DFT results

compound & space group & system & measured & theory & remark & result \\
\hline
RbKNa2Se2 & P4mm & - & - & PBEsol+D3(BJ)-ATM & - & lowest optical phonon at the zone centre (negative if imaginary) 71.09 cm⁻¹; mean electronic relative permittivity 4.003; long-wavelength refractive index (mean over directions) 2.001; birefringence (extraordinary less ordinary index) -0.005 \\
BaSnO3 & C2/m & - & BaSnO3 (cubic perovskite, Pm-3m): smallest direct gap 3.1 eV (single crystal, optical transmission) & HISS & - & theoretical smallest direct gap 4.836 eV \\
half-Heusler HfPtGe & F-43m & at 5 GPa & - & ωB97X & - & theoretical smallest direct gap 6.614 eV \\
orthorhombic ordered InAs$_{0.8}$Sb$_{0.2}$ & Imm2 & - & - & PET-OMAD-S (machine-learned potential) & - & bulk modulus 50 GPa \\
monoclinic WNbS$_{4}$ & P2/m & - & - & r2SCAN+D3(BJ) & doubtful: the cell and its end members may not have kept one structure & energy of mixing from NbS2 and WS2 in the P-3m1 structure 1.070 meV/atom \\
hexagonal Au$_{5}$Y & P6/mmm & - & - & PBEsol & - & formation energy -0.38 eV/atom \\
rhombohedral ZrCaN$_{2}$ & R$\bar{3}$m & -0.5% biaxial strain in the (0001) plane & - & AM05 & - & energy relative to the unstrained cell 0.978 meV/atom; mean in-plane stress, positive in tension -2.183 GPa \\
hexagonal Zn$_{2}$V & P6/mmm & - & - & LDA & not the ground state; doubtful & density of states within about 0.2 eV of the Fermi level 0.773 states/eV per atom; mean Fermi velocity 2.062 10⁵ m/s \\